{"compound": "orthorhombic BiHgO2Cl", "space_group": "Pnma", "method": "r²SCAN+rVV10", "volume [Å³ per atom]": 20.6}
{"compound": "Ni3Ru2Os2O12", "space_group": "C2/m", "method": "DFT (PBE)", "energy of formation [eV per atom]": -0.90}
{"compound": "rhombohedral nickel ditelluride", "space_group": "R-3m", "method": "r2SCAN meta-GGA", "density [g/cm³]": 7.09, "energy above competing phases [meV/atom]": 14, "cohesive energy [eV/atom]": 3.28, "states at Fermi level [per eV per atom]": 0.52, "observed": "NiTe2 (melonite, P-3m1): density 7.74 g/cm³ (calculated from cell)"}
{"compound": "orthorhombic CoSiN2", "space_group": "Pna2_1", "method": "r2SCAN meta-GGA", "largest atomic moment [μB]": 2.28, "magnetisation [T]": 0.00, "lead of parallel spins over the best other order [meV per magnetic atom]": -116}
{"compound": "VCoB", "space_group": "P-62m", "method": "DFT (PBE)", "largest atomic moment [μB]": 0.54, "magnetisation [T]": 0.36, "size of the spin polarisation at Fermi level [%]": 16, "lead of parallel spins over the best other order [meV per magnetic atom]": 0.0}
{"compound": "monoclinic calcium metavanadate", "space_group": "C2/m", "method": "r²SCAN+U", "energy of formation [eV per atom]": -2.69, "observed": "formation enthalpy -2329 kJ/mol (298 K, Kubaschewski's thermochemical tables)"}
{"compound": "tetragonal La2SnTe4", "space_group": "I-42d", "method": "r²SCAN+rVV10", "volume [Å³ per atom]": 32.3}
{"compound": "kesterite Cu2ZnGeTe4", "method": "HSE06 with spin-orbit coupling", "excess of the least direct gap over the band gap by HSE06 with spin-orbit coupling [eV]": 0.19, "narrowing of HSE06's band gap by spin-orbit coupling [eV]": 0.22}